DFT results

Q: What does optB88-vdW give for silver aluminum sulfide (AgAl2S4) (P-42m, No. 111) (+1.5% biaxial strain in the (001) plane)?
A: The theoretical energy band gap is 0.00 eV.

Q: What does DD-r²SCANH give for barium gallium selenide (BaGa2Se4) (Cccm, No. 66) (+0.75% biaxial strain in the (010) plane)?
A: The theoretical energy band gap is 3.22 eV.

Q: What does r²SCAN give for lead ruthenium bismuth oxide (Pb2RuBiO6) (Fm-3m, No. 225) (on the lattice of Ba2RuBiO6)?
A: The theoretical energy band gap is 0.37 eV.

Task: estimate the TPSSh result for Sb4TeSe3Cl4 (P3m1, No. 156).
Answer: theoretical energy band gap 1.64 eV

Measurements on LiNbO3 (R3c) find an optical gap of 3.72 eV (single crystal, nominally pure, congruent composition (Li-deficient), optical transmission edge).
Task: estimate the GGA-PBEsol result for ilmenite lithium metaniobate.
Answer: theoretical energy band gap 3.95 eV

Q: What does DFT-LDA give for the Ti-Ta-Fe compound TiTa2Fe3 (P4/mmm, No. 123)?
A: The theoretical energy band gap is 0.00 eV.

Q: What does M06-HF give for Cd5ZnSe5Te (Pmm2, No. 25)?
A: The theoretical energy band gap is 6.31 eV.

Q: What does HSE give for BaAu4Bi4 (I4/m) (on the lattice of CaAu4Bi4)?
A: The theoretical energy band gap is 0.00 eV.

Task: estimate the HSE result for barium gold phosphide (Ba2Au3P3) (Immm, No. 71).
Answer: theoretical energy band gap 0.00 eV

Experimentally, InGaS3 (P61) has a band gap of 2.73 eV (imaging spectroscopic ellipsometry).
Task: estimate the HSE03 result for InGaS3 (P63/mmc).
Answer: theoretical energy band gap 0.68 eV

When Xe (fcc, Fm-3m) is measured, the band gap is 9.3 eV.
Q: What does rVV10 give for Xe (xenon) (Fm-3m, No. 225)?
A: The theoretical energy band gap is 5.72 eV.

Experimentally, unstrained V5Ge3 (I4/mcm) has a band gap of 0 eV (metallic, no gap).
Task: estimate the PBEsol+DMFT result for V5Ge3 (P63/mcm) (+3% biaxial strain in the (0001) plane).
Answer: theoretical energy band gap 0.00 eV